First-principles data

1. Rh$_{3}$ReAs$_{4}$ (Pm, No. 6), -2% equibiaxial strain in (001): HSEsol volume 14.7 Å³/atom
2. AgAlZrTe$_{4}$ (I$\bar{4}$, No. 82): r2SCAN volume 34.9 Å³/atom
3. Mg$_{2}$RuH$_{6}$ (Fm$\bar{3}$m, No. 225): PBEsol volume 7.9 Å³/atom
4. C$_{4}$F$_{4}$S$_{3}$ (P$\bar{1}$, No. 2): rVV10 volume 15.6 Å³/atom
5. Ti$_{4}$Mo$_{3}$ (C2/m, No. 12): PBEsol volume 15.6 Å³/atom
6. CuPN2 (I-42d), +0.8% biaxial strain in the (100) plane: HSE06 volume 9.7 Å³/atom
7. CoNi$_{3}$SiGe (P$\bar{6}$m2, No. 187): rSCAN volume 11.0 Å³/atom
8. NpGa3 (P4/mmm), +0.75% uniaxial strain along [110]: PBEsol (remark: not the ground state) volume 18.5 Å³/atom
9. V$_{3}$GeN (Cmcm, No. 63), +1.2% equibiaxial strain in (001): r2SCAN volume 11.9 Å³/atom
10. Hf2TaS5Te (P3m1): r2SCAN+D3(BJ) volume 22.5 Å³/atom
11. beta-NiMn: CHGNet 0.3.0 (machine-learned potential) volume 12.4 Å³/atom; vs measured: volume 13.23 Å³/atom (diffraction)
12. Mn$_{2}$N (P$\bar{3}$1m, No. 162): HSE06 (remark: doubtful) volume 13.5 Å³/atom
13. NbIr (P4/mmm), +1% uniaxial strain along [001]: PET-OMAD-S (machine-learned potential) volume 15.6 Å³/atom; vs measured: unstrained NbIr (P4/mmm): volume 15.67 Å³/atom (diffraction)
14. Hf2NbMo3 (R-3m): PBEsol volume 17.9 Å³/atom
15. AcCd$_{2}$BiO$_{6}$ (R3, No. 146), -2.4% equibiaxial strain in (0001): HSE06 volume 14.9 Å³/atom
16. Ta$_{2}$SC (P6$_{3}$/mmc, No. 194): r2SCAN volume 13.7 Å³/atom
17. In$_{4}$AlP$_{4}$Sb (Imm2, No. 44), under 1 GPa pressure: r2SCAN volume 25.8 Å³/atom
18. C$_{2}$H$_{4}$N$_{4}$ (P2$_{1}$/c, No. 14), under 1.5 GPa pressure: rVV10 volume 9.6 Å³/atom; vs measured: C2H4N4 (P21/c) at ambient pressure: volume 10.49 Å³/atom (diffraction)
19. Sr$_{3}$WO$_{6}$ (C2/m, No. 12), +1% equibiaxial strain in (010): HSE06 volume 15.1 Å³/atom
20. BaAuSn (Pmmm, No. 47): PBEsol volume 30.5 Å³/atom
21. Hf$_{2}$TaCo$_{9}$ (R$\bar{3}$m, No. 166): r2SCAN volume 12.2 Å³/atom
22. CdHg$_{2}$ZnS$_{4}$ (P1, No. 1): SevenNet-0 (machine-learned potential) volume 25.1 Å³/atom
23. Ta$_{4}$Mo (R$\bar{3}$m, No. 166): SG4 volume 17.2 Å³/atom
24. Mg$_{3}$Hg$_{2}$Te$_{5}$ (I$\bar{4}$m2, No. 119): PBEsol volume 33.9 Å³/atom